{"formula": "Co₃Fe₄Pt", "sg": "No. 65", "case": "-2% [010] uniaxial strain", "xc": "DFT-PBE", "atomic volume [Å³ per atom]": 12.1}
{"formula": "Al₃GaInP₅", "sg": "No. 44", "case": "+1.2% (010) biaxial strain", "xc": "DFT-PBEsol", "longest In bond length in the first coordination shell [Å]": 2.530, "perpendicular strain ε⊥ along the (010) normal [%]": -0.742}
{"formula": "NiCu5", "sg": "C2/m", "case": "-2% biaxial strain in the (001) plane", "xc": "DFT-r2SCAN", "atomic volume [Å³ per atom]": 11.0}
{"formula": "TiOCl (titanium(III) oxychloride)", "case": "2D slab, under an in-plane biaxial strain of -2.4%", "xc": "DFT (LDA)", "vacuum work function [eV]": 5.28}
{"formula": "Ca₂CrO₆Re", "sg": "No. 225", "case": "lattice fixed to that of Sr₂CrReO₆", "xc": "PBE+U", "remark": "doubtful", "magnetic moment per atom [Bohr magnetons per atom]": 0.10}
{"formula": "LiNbO3-type manganese metastannate", "case": "-4.5% (0001) biaxial strain", "xc": "DFT-PBEsol", "magnetic moment per atom [Bohr magnetons per atom]": 0.00}
{"formula": "cubic barium titanate", "sg": "No. 221", "case": "+1.5% (001) biaxial strain", "xc": "DFT-PBEsol", "atomic volume [Å³ per atom]": 12.9, "lab value": "unstrained BaTiO3 (Pm-3m): volume = 13.61 Å³/atom (diffraction)"}
{"formula": "O₅SbTa", "sg": "No. 107", "case": "under an applied pressure of 10 GPa", "xc": "optB86b-vdW", "computed direct gap Eg,dir [eV]": 1.958}
{"formula": "HfTe₂ (hafnium ditelluride)", "case": "2D slab", "xc": "DFT-PBEsol", "DOS within ~0.2 eV of EF [states/eV per atom]": 0.241}
{"formula": "HfTi2O6", "sg": "C222", "case": "at 4 GPa", "xc": "PET-MAD-S 1.6 (machine-learned potential)", "atomic volume [Å³ per atom]": 20.1}
{"formula": "GaO₄TlZn", "sg": "No. 160", "case": "+2% [112̄0] uniaxial strain", "xc": "vdW-DF-cx", "remark": "doubtful: the gap is so narrow that the bands may be inverted", "conduction-band effective mass [m₀]": 0.11}
{"formula": "CuPt-ordered As₂GaIn", "sg": "No. 160", "xc": "DFT-PBEsol", "G_Hill [GPa]": 31.85, "Young's modulus E in the Hill approximation [GPa]": 81.29, "elastic stiffness constant C11 [GPa]": 106.3, "elastic stiffness constant C12 [GPa]": 38.94, "elastic stiffness constant C13 [GPa]": 33.35, "elastic stiffness constant C33 [GPa]": 121.0}
{"formula": "Y₂Se₃ (yttrium(III) selenide)", "case": "2D slab, lattice fixed to that of Bi₂Se₃", "xc": "DFT-PBE", "computed E_gap [eV]": 2.11}
{"formula": "GeSi2O6", "sg": "C222", "case": "+1% uniaxial strain along [010]", "xc": "DFT-PBEsol", "computed direct gap Eg,dir [eV]": 4.638}
{"formula": "CaCu₂Si₂", "sg": "No. 139", "xc": "DFT-PBE", "DOS within ~0.2 eV of EF [states/eV per atom]": 0.311}
{"formula": "ZrSi2N4", "sg": "I-42d", "xc": "DFT-PBE", "softest optical mode frequency at q = 0 (negative if unstable) [cm^-1]": 113.2, "average high-frequency dielectric constant": 6.827, "static refractive index n(0) averaged over directions": 2.613, "optical birefringence (extraordinary minus ordinary)": -0.143}
{"formula": "C₃Hf₂Ta", "sg": "No. 12", "case": "ordered, space group C2/m, 44% unlike pairs", "xc": "DFT (LDA)", "remark": "doubtful: it includes the strain energy of another functional's geometry", "total energy with respect to the C2/m configuration with 50% unlike-atom pairs [meV per atom]": -6.979}
{"formula": "Ta2MoVC4", "sg": "R-3m", "case": "+1.5% biaxial strain in the (0001) plane", "xc": "DFT-PBEsol", "DOS within ~0.2 eV of EF [states/eV per atom]": 0.357, "elastic strain energy [meV per atom]": 8.801, "avg. in-plane stress (+ = tension) [GPa]": 9.291}
{"formula": "AlBa₂NbO₆", "sg": "No. 123", "xc": "MACE-MPA-0 (machine-learned potential)", "G_Hill [GPa]": 92.08, "Young's modulus E in the Hill approximation [GPa]": 227.7, "elastic stiffness constant C11 [GPa]": 272.4, "elastic stiffness constant C12 [GPa]": 93.01, "elastic stiffness constant C13 [GPa]": 96.51, "elastic stiffness constant C33 [GPa]": 193.7}
{"formula": "NbRu₂Ti", "sg": "No. 51", "case": "+2% (001) biaxial strain", "xc": "DFT-PBE", "atomic volume [Å³ per atom]": 15.6}
{"formula": "Al₂GaN₄Sc", "sg": "No. 156", "xc": "DFT-PBEsol", "a-axis lattice constant [Å]": 3.214, "lattice constant c [Å]": 10.37, "density ρ [g/cm3]": 4.020, "mean NN distance [Å]": 1.926, "shortest Ga–neighbor distance in the first coordination shell [Å]": 1.955, "longest Ga bond length in the first coordination shell [Å]": 1.969}
{"formula": "TeO₃ (tellurium trioxide)", "sg": "No. 167", "xc": "DFT-PBEsol", "atomic volume [Å³ per atom]": 11.7, "lab value": "volume = 11.35 Å³/atom (diffraction)"}
{"formula": "TiNb4Ru5", "sg": "P4/mmm", "xc": "WC", "DOS within ~0.2 eV of EF [states/eV per atom]": 1.048}
{"formula": "Sb2Te3", "sg": "R-3m", "case": "-1.5% biaxial strain in the (0001) plane, other dimensions held", "xc": "r2SCAN+rVV10", "elastic strain energy [meV per atom]": 4.879, "avg. in-plane stress (+ = tension) [GPa]": -1.572}